(010) monoclinic La4S5O surface (Cm, #8), 4.3 Å thick by PBE+D3(BJ) => ionization potential 5.07 eV
LaBiAl2O6 (I-42m), (100) surface, 8.1 Å film by PBE => ionization potential 5.95 eV
Hf3TiO8 (Immm), (010) surface, 10.1 Å film by PBE => ionization potential 7.17 eV
(110) cubic CsCl surface (Pm-3m, #221), 16.8 Å thick by LDA => ionization potential 5.68 eV; vs lab value: CsCl (Pm-3m): ionisation energy = 7.71 eV (photoelectric threshold)
SrCuSb (P63/mmc), (11-20) surface, 8.9 Å film by PBEsol => ionization potential 3.71 eV
HfZrO4 (Pc), (010) surface, 10.1 Å film by HSE06@PBE => ionization potential 8.24 eV
(11-20) trigonal W2CO surface (P3m1, #156), 7.3 Å thick by r2SCAN => ionization potential 4.51 eV
rhombohedral Sb2Se3 (R-3m), sheet, 2 layers by PBE+D4 => ionization potential 5.16 eV; vs lab value: Sb2Se3 (orthorhombic, Pbnm setting, Pnma): ionisation energy = 5.13 eV ((100) face, XPS valence band edge and secondary electron cut-off)
(100) orthorhombic Bi2Se3 surface (Pnma, #62), 11.6 Å thick by HSE06 => ionization potential 5.58 eV
Ti3SeS2 (Cm), (010) surface, 6.5 Å film by RPBE => ionization potential 3.40 eV
(11-20) rhombohedral ordered AlP0.2As0.8 surface (R3m, #160), 4.0 Å thick by PBEsol => ionization potential 5.73 eV
rutile-type ZrO2 (P42/mnm), (001) surface, 6.5 Å film by PBEsol => ionization potential 6.50 eV
(11-20) rhombohedral Al5P3N2 surface (R3m, #160), 5.4 Å thick by PBEsol => ionization potential 5.18 eV
Al2InN3, (11-20)-oriented film, roughly 10 angstroms thick, using the ordered phase's crystallographic axes, outermost indium atoms replaced by gallium by PBE => ionization potential 5.52 eV
(010) orthorhombic CdAs surface (Pbca, #61), 7.8 Å thick by PBEsol => ionization potential 4.61 eV
monoclinic PtSn2S3Se3 (Cm, #8), 2D sheet, number of layers: 2 by HSE06@PBE (remark: doubtful) => ionization potential 6.08 eV
LiH (Fm-3m), (110) surface, 18.3 Å film by PBE => ionization potential 4.17 eV
α-cristobalite SiO2 (P41212), (001) surface, 10.3 Å film by HSE06@PBE => ionization potential 9.29 eV; vs lab value: SiO2 (amorphous): ionisation energy = 9.4 eV
rhombohedral MoS2, 2D sheet, number of layers: 2 by PBE+D3(BJ) (remark: doubtful) => ionization potential 5.33 eV; vs lab value: MoS2 (2H monolayer, P63/mmc): ionisation energy = 6.02 eV (monolayer, UPS)
monoclinic ReTaS4 (Pm, #6), 2D sheet, number of layers: 3 by r2SCAN+rVV10 (remark: doubtful) => ionization potential 5.44 eV
trigonal HfSSe (P3m1, #156), 2D sheet, number of layers: 2 by HSE06@PBE => ionization potential 6.13 eV
(10-10) trigonal Al6SbAs5 surface (P31m, #157), 18.3 Å thick by SCAN => ionization potential 5.37 eV
ordered W0.5Mo0.5Te2, neutral antisite Mo on the W sublattice in a sheet, in-plane strain εxx = εyy = +0.8%, 36 atoms per cell by HSE06 => ionization potential 5.19 eV
(110) orthorhombic Al2YN3 surface (Cmc21, #36), 5.0 Å thick by HSE06@PBE => ionization potential 4.22 eV